[AM05+SOC] rock salt neodymium monotelluride: net magnetic moment μ = 1.9 Bohr magnetons per atom
[PBEsol] L11 NiCu, [0001] axis strained uniaxially by +1.5%: net magnetic moment μ = 0.1 Bohr magnetons per atom
[r2SCAN+rVV10] Y2Mn2O7 [Fd-3m]: net magnetic moment μ = 0.5 Bohr magnetons per atom; vs lab value: saturation moment per atom 0.4818 μB (powder, 5 K, magnetization versus field)
[r2SCAN] Mn-Fe-Co-Ni compound MnFe2CoNi8 [Pmm2, No. 25], [010] axis strained uniaxially by +2.4%: net magnetic moment μ = 1.4 Bohr magnetons per atom
[PBEsol] PdMn [P4/mmm]: net magnetic moment μ = 0.0 Bohr magnetons per atom
[PBEsol] VSe2, sheet: net magnetic moment μ = 0.3 Bohr magnetons per atom
[PBE] Sc-Fe-Mn-Sn compound ScFe3Mn3Sn6 [P6mm, No. 183], -0.75% isotropic strain within the (0001) plane: net magnetic moment μ = 1.1 Bohr magnetons per atom
[PBEsol] ZrVCN [P4/mmm, No. 123], constrained to the ZrNbCN lattice (remark: doubtful): net magnetic moment μ = 0.1 Bohr magnetons per atom
[PBEsol] lanthanum bismuth ruthenium oxide (LaBiRu2O6) [P4/mmm, No. 123]: net magnetic moment μ = 0.1 Bohr magnetons per atom
[PBE] SRO (SrRuO3) [I4/mcm, No. 140], [001] axis strained uniaxially by +3%: net magnetic moment μ = 0.4 Bohr magnetons per atom; vs lab value: unstrained SrRuO3 (orthorhombic perovskite, Pnma): saturation moment per atom 0.28 μB
[LDA] AuFeOSe [Cmme, No. 67]: net magnetic moment μ = 0.0 Bohr magnetons per atom
[PBEsol] niobium manganese silicide (NbMnSi) [P-62m, No. 189], -1.5% isotropic strain within the (0001) plane: net magnetic moment μ = 0.2 Bohr magnetons per atom
[revPBE] PdNi3 [P4/mmm], -3.6% uniaxial strain along [110], other dimensions held: net magnetic moment μ = 0.6 Bohr magnetons per atom; vs lab value: unstrained Ni0.75Pd0.25 (alloy, Fm-3m): saturation moment per atom 0.59 μB
[r2SCAN] vanadyl molybdate (VMoO5) [P4/n, No. 85], +2.4% isotropic strain within the (001) plane: net magnetic moment μ = 0.1 Bohr magnetons per atom
[rSCAN] CoP2O6 [P42/mnm]: net magnetic moment μ = 0.3 Bohr magnetons per atom
[PBEsol] YCo3 [R-3m], -0.8% biaxial strain in the (0001) plane: net magnetic moment μ = 0.8 Bohr magnetons per atom; vs lab value: unstrained YCo3 (R-3m): saturation moment per atom 0.38 μB (crystalline, average Co moment)